GGA-PBE gives RuCoSi<sub>2</sub> (space group P4/mmm, #123) a cell parameter a of 2.903 Å, a length of lattice vector c of 5.572 Å, a density of 7.643 g/cm³, an average nearest-neighbor distance of 2.457 Å and a shortest interatomic distance d<sub>min</sub> of 2.431 Å.

GGA-PBEsol gives the (010) surface of SnS (space group Pnma) (8.0 Å film) a surface energy γ of 0.4 J/m².

SCC-DFTB (tight binding) predicts that a (0001) slab of Ag (space group R-3m, #166) (21.8 Å thick film) has a density of states within about 0.2 eV of the Fermi energy of 0.346 states/eV per atom.

GGA-PBEsol gives Nb3V2N5 (space group Amm2) an enthalpy of formation of -1.3 eV atom⁻¹.

revPBE predicts that ZnCdGa<sub>4</sub>O<sub>8</sub> (space group F-43m, #216) (remark: doubtful: it includes the strain energy of another functional's geometry) has an alloy formation enthalpy from the Fd-3m parent compounds CdGa<sub>2</sub>O<sub>4</sub> and ZnGa<sub>2</sub>O<sub>4</sub> of 11.46 meV/atom.

GGA-PBEsol predicts that HfTiSi<sub>4</sub> (space group Amm2, #38) has a cell parameter a of 3.599 Å, a unit-cell parameter b of 3.583 Å and a length of lattice vector c of 13.88 Å.

Stillinger-Weber (force field) gives Cd2SSe (space group P-4m2) a volume per atom of 26 Å3/atom.

AM05 gives B20 NiSi (space group P213) (remark: doubtful: it includes the strain energy of another functional's geometry) an enthalpy of formation of -0.5 eV atom⁻¹. Experimentally, NiSi (Pnma) has a formation enthalpy of -20.5 kcal/mol, or -0.444 eV/atom (298 K, listed as formation energy).

GGA-PBEsol gives Ga3AsPN (space group P21) an average distance from P to its 4 nearest neighbors of 2.355 Å and an average distance from As to its 4 nearest neighbors of 2.438 Å.

r2SCAN+D3(BJ) predicts that vanadium incorporated on the Mo sublattice in NbMoSe<sub>4</sub> (space group P-6m2, #187) (substituted fraction x = 1/4) has an average distance from the dopant site to its 6 nearest neighbors of 2.497 Å.

PET-OMAD-S (machine-learned potential) gives TiNb<sub>2</sub>Al<sub>9</sub> (space group C2/m, #12) an enthalpy of formation of -0.4 eV atom⁻¹.

LDA gives the (010) surface of TiSiO4 (space group Cmmm) (9.4 Å film) a valence band maximum below the vacuum level of 7.6 eV.

CHGNet 0.3.0 (machine-learned potential) predicts that a (010) slab of Ga (space group Cmce, #64) (3.9 Å thick film) has a surface energy γ of 0.3 J/m². In experiments on Ga (Cmce), the mean surface energy is 0.77 J/m² (293 K).

GGA-PBE predicts that a slab cut parallel to the (001) plane of InP (t ≈ 14 Å, outermost In atoms replaced with Al) has an average nearest-neighbor distance of 2.586 Å, a vertical distance between the top and bottom atoms of 10.91 Å and a d<sub>NN</sub> between a substituted site and the rest of the film of 2.433 Å.

HSE06@PBE gives Ta incorporated on the Nb sublattice in ferroelectric LiNbO<sub>3</sub> (space group R3c, #161) (substituted fraction x = 1/8) a calculated width of the largest electronic gap close to E<sub>F</sub> of 5.498 eV and a calculated energy of the lowest unoccupied state relative to the highest occupied state of 5.498 eV. When undoped LiNbO3 (R3c) is measured, the optical gap is 3.8 eV (single crystal, onset of fundamental absorption, approximate).

GGA-PBE gives a (010) slab of monoclinic HfO<sub>2</sub> (space group P2<sub>1</sub>/c, #14) (10.4 Å thick film) an EA of 2.0 eV. Experiment gives HfO2 (phase not stated) an electron affinity of 2.7 eV.

rSCAN predicts that a (110) slab of cubic GaP (7.7 Å thick film) has an EA of 4.2 eV. Measurements on it find an electron affinity of 3.45 eV (single crystal, (110) face, cleaved surface, approximate preliminary value, photoemission).

rev-vdW-DF2 predicts that S incorporated on the Br sublattice in CrAsBr (space group P3m1, #156) (substituted fraction x = 1/9) has a substitution energy E<sub>sub</sub> of 0.1 eV.

GGA-PBEsol gives Sc<sub>3</sub>In<sub>2</sub>N<sub>5</sub> (space group Immm, #71) a harmonic mean of the directional hole effective masses of 0.434 mₑ, a polycrystalline shear modulus in the Voigt-Reuss-Hill approximation of 122.0 GPa, a VRH Young's modulus of 303.9 GPa, a ν (Hill average) of 0.246 and a polycrystalline longitudinal sound velocity of 7.678 km s⁻¹.

GGA-PBEsol gives Li<sub>2</sub>Ga (space group Cmcm, #63) an enthalpy of formation of -0.3 eV atom⁻¹. Experiment gives it a formation enthalpy of -73.8 kJ/mol (by direct reaction calorimetry).

r2SCAN+rVV10 predicts that a two-dimensional (2D) nanosheet of Mo<sub>3</sub>Se<sub>4</sub>S<sub>2</sub> (remark: doubtful: it includes the strain energy of another functional's geometry) has an enthalpy of formation of -0.8 eV atom⁻¹.

GGA-PBEsol gives Hf<sub>3</sub>AsPS<sub>3</sub> (space group P-6, #174) an enthalpy of formation of -1.2 eV atom⁻¹.

rev-vdW-DF2 gives V substituting for W in NbWSe2Te2 (space group P3m1) (1 in 4) (remark: doubtful) a density of states within about 0.4 eV of the Fermi energy of 0.592 states/eV per atom.

GGA-PBEsol predicts that a (10-10) slab of NiAs-type CrTe (7.0 Å thick film) has a net spin moment of 1.8 μB/atom.

GGA-PBEsol predicts that marcasite-type CrSb<sub>2</sub> has a cell parameter a of 6.032 Å, a unit-cell parameter b of 6.762 Å, a length of lattice vector c of 3.143 Å, a density of 7.656 g/cm³, an average nearest-neighbor distance of 2.655 Å and a shortest interatomic distance d<sub>min</sub> of 2.655 Å. As measured, CrSb2 (Pnnm) has a = 6.025, b = 6.871 Å (marcasite, X-ray diffraction, on the paper's own axes) and a density of 7.25 g/cm³ (loellingite, 80 K).

GGA-PBEsol predicts that Zr incorporated on the Ti sublattice (site 3 of 3) in Ti<sub>4</sub>Nb<sub>3</sub>Al<sub>9</sub> (space group P4/mmm, #123) (substituted fraction x = 1/8) has a density of states within about 0.4 eV of the Fermi energy of 0.631 states/eV per atom.

GGA-PBE predicts that a neutral missing Ti atom (site 2 of 2) in HfTi<sub>3</sub>O<sub>8</sub> (space group Cmmm, #65) (cell size N<sub>atoms</sub> = 24) (remark: doubtful: the moment doesn't fit the electron count, so bands are partly filled on this k-mesh) has a total magnetic moment per cell of 3.673 μB and a max. atomic spin moment m<sub>s</sub> of 0.244 μB.

GGA-PBEsol predicts that a neutral Pt vacancy in FePtNi2 (space group Cmmm) (32-atom cell, from the pure elements) has an E<sub>form</sub> of 2.2 eV.

GGA-PBEsol gives rocksalt NaCl (space group Fm-3m, #225) a volume per atom of 22 Å3/atom. Experiment gives NaCl (Fm-3m) a volume of 22.43 Å³/atom (298 K, diffraction).

HSE06@PBE gives a two-dimensional (2D) nanosheet of PbSnO<sub>2</sub> (space group P2<sub>1</sub>/m, #11) (thickness of 2 layers) an EA of 2.7 eV.

optB88-vdW predicts that Si<sub>3</sub>C<sub>2</sub>Ge (space group P2<sub>1</sub>, #4) (remark: doubtful: it includes the strain energy of another functional's geometry) has an enthalpy of formation of 0.2 eV atom⁻¹.

TPSS predicts that the (001) surface of moganite (SiO2) (space group C2/c) (13.7 Å film) has a calculated direct band gap of 2.293 eV. Measurements on bulk SiO2 (P42/mnm) find an optical gap of 8.75 eV (single crystal, 290 K, optical absorption threshold).